Simulation summary

Compound & Symmetry & System & Theory & Result & measured \\
\hline
Cs$_2$SnF$_6$ & Fm$\bar{3}$m, No. 225 & - & DFT-PBE & net magnetic moment μ 0.00 μB/atom & - \\
Cu$_3$TaS$_4$ & P$\bar{4}$3m, No. 215 & - & DFT-HSE06 & calculated E$_{gap}$ 1.48 eV & band gap 2.75 eV (powder, optical measurement) \\
TaV$_3$B$_6$C$_2$ & P6/mmm, No. 191 & - & DFT-r2SCAN & net magnetic moment μ 0.08 μB/atom & - \\
Ce2CdN2Se2 & P42/nmc & - & r2SCAN+rVV10 & mean atomic volume 20.6 Å3/atom & - \\
NaBr·H$_2$O & Pmma, No. 51 & - & r2SCAN+rVV10 & crystal density 2.60 g/cc; energy above the convex hull of competing phases 6 meV/atom; cohesive energy per atom 3.38 eV/atom & - \\
Li$_2$GaAlO$_4$ & C2/m, No. 12 & - & DFT-HSE06 & calculated smallest direct band-gap energy E$_g$,dir 7.05 eV & - \\
SrAcInO$_4$ & P2$_1$/c, No. 14 & treated as non-magnetic & DFT-r2SCAN & calculated smallest direct band-gap energy E$_g$,dir 2.94 eV & - \\
HfMnP & Pnma & - & LDA with spin-orbit coupling in second variation & μ$_{orb}$ of the most magnetic atom (LDA) 0.064 μB & - \\
RbTlSe$_2$ & I4/mcm, No. 140 & - & DFT-PBE & E$_{form}$ -0.65 eV/atom & - \\
LaNiAl$_3$ & I4mm, No. 107 & - & DFT-r2SCAN & net magnetic moment μ 0.00 μB/atom & - \\
β-Zr$_2$N$_2$S & - & - & DFT-HSE06 & mean atomic volume 14.4 Å3/atom & volume 14.47 Å³/atom (diffraction) \\
Pb$_3$Bi & Pmm2, No. 25 & - & DFT-r2SCAN & mean atomic volume 31.3 Å3/atom & - \\
ScReB$_4$ & Cmmm, No. 65 & - & DFT-r2SCAN & net magnetic moment μ 0.00 μB/atom & - \\
ordered FeGa$_{0.5}$Al$_{1.5}$ & P4mm, No. 99 & - & DFT-r2SCAN & net magnetic moment μ 0.00 μB/atom & - \\
CsLa2CuSe6 & C2/c & compare: mixture & LDA against the same mixture & LDA energy relative to the mixture of competing phases 33 meV/atom & - \\
TaNbO$_4$I$_2$ & Pm, No. 6 & - & DFT-r2SCAN & calculated E$_{gap}$ 0.83 eV & - \\
Br & R-3m & - & r2SCAN+D3 & net magnetic moment μ 0.00 μB/atom & - \\
Yb$_2$ZrS$_4$ & I4/mmm, No. 139 & - & r2SCAN+U & total-energy difference between valence configurations (trivalent minus divalent) 0.45 eV per ion; volume contraction on going from the divalent to the trivalent state 8.7 % & - \\
CsFeO$_2$ & P4$_1$2$_1$2, No. 92 & - & r2SCAN+U & maximum local magnetic moment 3.67 μB; saturation magnetization 0.00 T; magnetic energy difference ΔE = E$_{other}$ − E$_{FM}$ (lowest-energy other order) -354.8 meV per magnetic atom & CsFeO2 (Pbca): ordered moment 3.9 μB (for Fe, neutron powder diffraction) \\
LuHfN & P3m1 & - & DFT-r2SCAN & mean atomic volume 16.7 Å3/atom & - \\
GdThTl & P6$_3$/mmc, No. 194 & - & DFT-PBE & maximum local magnetic moment 7.37 μB; saturation magnetization 0.00 T; spin polarization ratio at the Fermi energy (absolute value) 0.0 %; magnetic energy difference ΔE = E$_{other}$ − E$_{FM}$ (lowest-energy other order) -42 meV per magnetic atom & - \\
KBBF (KBe2(BO3)F2) & R32 & - & DFT-HSE06 & net magnetic moment μ 0.00 μB/atom & - \\
Li$_2$Ag$_2$SiSe$_4$ & Pban, No. 50 & - & DFT-r2SCAN & E$_{form}$ -0.67 eV/atom & - \\
scheelite-type ScPO$_4$ & - & - & DFT-r2SCAN & mean atomic volume 9.6 Å3/atom & ScPO4 (I41/amd): volume 10.43 Å³/atom (diffraction) \\